* HoCoCd2Ga3 (P-4m2): MACE-MPA-0 (machine-learned potential) lowest optical phonon at the zone centre (negative if imaginary) 56.17 cm⁻¹
* Ti4AlN3 MAX phase: GFN1-xTB (tight binding) lowest optical phonon at the zone centre (negative if imaginary) 57.38 cm⁻¹
* InP (P63mc), in the InAs lattice: r²SCAN lowest optical phonon at the zone centre (negative if imaginary) 59.55 cm⁻¹
* TiWCu2 (P4mm): SevenNet-0 (machine-learned potential) (remark: doubtful: it relaxed to a cell whose proportions differ from the given one's by over 8%) lowest optical phonon at the zone centre (negative if imaginary) 128.1 cm⁻¹
* hexagonal La2O2S, +2.4% biaxial strain parallel to (11-20), zero out-of-plane strain: PBEsol lowest optical phonon at the zone centre (negative if imaginary) 96.04 cm⁻¹, mean electronic relative permittivity 5.310, long-wavelength refractive index (mean over directions) 2.304 [experimental value: unstrained La2O2S (P-3m1): electronic permittivity = 4.67; unstrained La2O2S (hexagonal, P-3m1): refractive index = 2.2 (single crystal)]
* RuWCN (Pmn21): PET-MAD-S 1.6 (machine-learned potential) lowest optical phonon at the zone centre (negative if imaginary) 120.5 cm⁻¹
* RuNiAl2 (P4/mmm), under biaxial strain of +0.8% in the (001) plane: MACE-MPA-0 (machine-learned potential) lowest optical phonon at the zone centre (negative if imaginary) 147.2 cm⁻¹
* Hg2ZnTe3 (C2), under biaxial strain of +1% in the (100) plane: PBEsol lowest optical phonon at the zone centre (negative if imaginary) 25.51 cm⁻¹
* Ge2SnTiO6 (Pmm2): SevenNet-l3i5 (machine-learned potential) lowest optical phonon at the zone centre (negative if imaginary) -132.1 cm⁻¹
* cubic WO3, under biaxial strain of +1.6% in the (110) plane: r²SCAN lowest optical phonon at the zone centre (negative if imaginary) -351.6 cm⁻¹
* GaN: r²SCAN lowest optical phonon at the zone centre (negative if imaginary) 136.8 cm⁻¹
* HfSSe (P21/m), -1.6% uniaxial strain along [001]: r2SCAN+rVV10 lowest optical phonon at the zone centre (negative if imaginary) 60.70 cm⁻¹
* 2H-WSe2 (P63/mmc), -2.25% biaxial strain in the (0001) plane: r2SCAN+rVV10 lowest optical phonon at the zone centre (negative if imaginary) 22.02 cm⁻¹
* Cs2PtCl4 (P4/mmm): r²SCAN lowest optical phonon at the zone centre (negative if imaginary) 53.66 cm⁻¹
* AlBNAs (P3m1): SevenNet-0 (machine-learned potential) lowest optical phonon at the zone centre (negative if imaginary) 160.8 cm⁻¹
* MoTiN2 (P4/mmm): PBEsol lowest optical phonon at the zone centre (negative if imaginary) -222.1 cm⁻¹